Simulation summary

Within WC, HgMg3S2Se2 (#156) is found to have an E_form of -1.03 eV atom⁻¹.
Within AM05, Sr2HfPbO6 (#87) is found to have an E_form of -2.60 eV atom⁻¹.
Ga2NAs (#156) was studied in LDA, where its E_form equals -0.21 eV atom⁻¹.
Cr3GaP (P-421m) was studied in PBEsol, where its E_form equals 0.10 eV atom⁻¹.
HfTiO4 (R-3m) was studied in PBEsol, where its E_form equals -3.24 eV atom⁻¹. Experiment gives HfTiO4 (orthorhombic alpha-PbO2 type, disordered, Pbcn) a formation enthalpy of -2034 kJ/mol (powder, 298 K, oxide-melt solution calorimetry with tabulated oxide enthalpies).
Within PBEsol, V3Cu3Sn2 (P-6m2) (remark: doubtful: it includes the strain energy of another functional's geometry) is found to have an E_form of 0.07 eV atom⁻¹.
Mn2RuPtAs2 (#31) was studied in MACE-MPA-0 (machine-learned potential), where its E_form equals -0.23 eV atom⁻¹.
Ni3Ga4 (C2/m) was studied in PBEsol, where its E_form equals -0.31 eV atom⁻¹.
Bi2NiAlO6 (#146) was studied in PBEsol, where its E_form equals -1.58 eV atom⁻¹.
3C-SiC (F-43m) was studied in PBE (remark: doubtful: it includes the strain energy of another functional's geometry), where its E_form equals -0.27 eV atom⁻¹. Experiment gives it a formation enthalpy of -66.9 kJ/mol, or -0.347 eV/atom (cubic, 298 K).
Within LDA, Pb4CGe3 (Amm2) is found to have an E_form of 0.64 eV atom⁻¹.
Within PET-OMAD-S (machine-learned potential), CaCdLi10 (#191) is found to have an E_form of 0.05 eV atom⁻¹.